Calculated properties

GLLB-SC run on Sn2Ge2Se3Te (Pm) finished: hole effective mass (harmonic mean over directions) = 0.222 m₀
GGA-PBEsol run on rhombohedral Li2TaNbO6 (R3) finished: unit cell dimension a = 5.201 Å, cell length c = 14.18 Å
HSE run on tetragonal HfZrSe4(100) surface (I-4m2), t_film = 5.3 Å finished: theoretical min. direct gap = 1.703 eV
HSE06@PBE run on rhombohedral GaAlP2(11-20) surface (R3m), t_film = 11.7 Å finished: ionization potential = 5.98 eV
LDA run on hexagonal GaTe (P63/mmc), sheet, 1 layer finished: cleavage energy = 0.15 J/m²
r²SCAN run on ZrVB4 (Immm) finished: density of electronic states g(E) within roughly 0.4 eV on either side of the Fermi level = 0.330 states/eV per atom
r²SCAN run on orthorhombic potassium monofluorophosphate (Pnma) (remark: doubtful) finished: hole effective mass (harmonic mean over directions) = 3.434 m₀
r²SCAN run on ilmenite-type lithium metaarsenate finished: theoretical bandgap = 4.55 eV
GGA-PBE run on rhombohedral ZnSiSb2(11-20) surface (R3m), t_film = 6.4 Å finished: surface energy = 0.34 J/m²
PET-OMAD-S (machine-learned potential) run on FeB-type hafnium monosilicide (Pnma), neutral Si-site vacancy, supercell size: 32 atoms, chemical potential limit: Si-rich finished: defect formation enthalpy ΔHf = 2.25 eV
GGA-PBEsol run on akimotoite (MgSiO3) (R-3), (11-20) surface, 9.4 Å film finished: electron affinity (EA) = 2.92 eV
GGA-PBEsol run on AuCd-type MoPt finished: unit cell dimension a = 4.455 Å, unit cell dimension b = 2.718 Å, cell length c = 4.913 Å; vs measured: a = 4.475, b = 2.729, c = 4.914 Å (on the paper's own axes)
LDA run on cubic SrHg (Pm-3m) finished: theoretical bandgap = 0.00 eV
PBE+rVV10L run on hexagonal NbW2CN2 (P-6m2), neutral W-site vacancy, supercell of 24 atoms (remark: doubtful) finished: density of electronic states g(E) within roughly 0.4 eV on either side of the Fermi level = 0.237 states/eV per atom
GGA-PBEsol run on ZnSiPAs (Cc), (010) surface, 7.7 Å film finished: surface energy = 0.85 J/m²
HSE run on 1T-SnSe2 (P-3m1), sheet, 5 layers finished: theoretical min. direct gap = 1.465 eV; vs measured: bulk SnSe2 (CdI2 type, P-3m1): smallest direct gap = 1.97 eV (single crystal, 77 K, allowed direct transitions, optical absorption edge)
GGA-PBEsol run on zircon-type hafnium silicate(110) surface, t_film = 9.3 Å finished: electron affinity (EA) = 3.44 eV
GGA-PBEsol run on willemite-II Si3N4 (I-43d), neutral N vacancy, 28-atom cell, Si-rich finished: defect formation enthalpy ΔHf = 3.37 eV
GGA-PBE run on tetragonal strontium hafnate(100) surface, t_film = 5.8 Å finished: electron affinity (EA) = 1.83 eV
HSE06@PBE run on tetragonal Pb2SSe(110) surface (P4/mmm), t_film = 6.0 Å finished: electron affinity (EA) = 2.84 eV
r²SCAN run on orthorhombic Zn2CdS3(100) surface (Cmc21), t_film = 5.9 Å finished: mean nearest-neighbour (NN) spacing = 2.306 Å, film thickness (nucleus to nucleus) = 4.384 Å, minimum interatomic distance = 2.240 Å
LDA run on monoclinic HfSnS2Se2 (Cm), freestanding sheet, 2-layer finished: density of electronic states g(E) within roughly 0.2 eV on either side of the Fermi level = 0.201 states/eV per atom
r²SCAN run on rhombohedral B2NP(11-20) surface (R3m), t_film = 7.2 Å finished: electron affinity (EA) = 4.67 eV
GGA-PBEsol run on tr6-calcium disilicide, neutral Si interstitial, supercell of 24 atoms finished: density of electronic states g(E) within roughly 0.4 eV on either side of the Fermi level = 0.260 states/eV per atom
GGA-PBE run on orthorhombic Ga6P5As (Pmm2), neutral P-site vacancy (site 1 of 3), supercell of 24 atoms finished: mean radial shift ⟨Δr⟩ of the defect's first neighbours (negative if inward) = -0.160 Å, max. displacement of host atoms = 0.627 Å
PET-OMAD-S (machine-learned potential) run on Ta7NbC8 (C2/m), neutral C vacancy (site 3 of 4), 32-atom cell, from the pure elements finished: defect formation enthalpy ΔHf = 0.45 eV
GGA-PBE run on PtNiGeSi (Pmn21), (100) surface, 7.1 Å film finished: surface energy = 1.40 J/m²
GGA-PBEsol run on HfTiN2 (P-6m2), (11-20) surface, 9.2 Å film finished: density of electronic states g(E) within roughly 0.2 eV on either side of the Fermi level = 0.584 states/eV per atom
optB86b-vdW run on B2 ScCu (Pm-3m), (110) surface, 13.8 Å film finished: theoretical bandgap = 0.00 eV; vs measured: bulk ScCu (CsCl type, Pm-3m): band gap = 0 eV (a metal, no gap)
GGA-PBEsol run on orthorhombic MgAgLuB6 (Amm2) finished: average bond length from Ag to its 12 closest atoms = 2.552 Å
PW91 run on Si7P (Amm2), middle pair finished: pair interaction energy E_int (negative values indicate attraction) = 0.087 eV
GGA-PBEsol run on Ca3NAs (Pnma), (001) surface, 13.3 Å film finished: ionization potential = 2.04 eV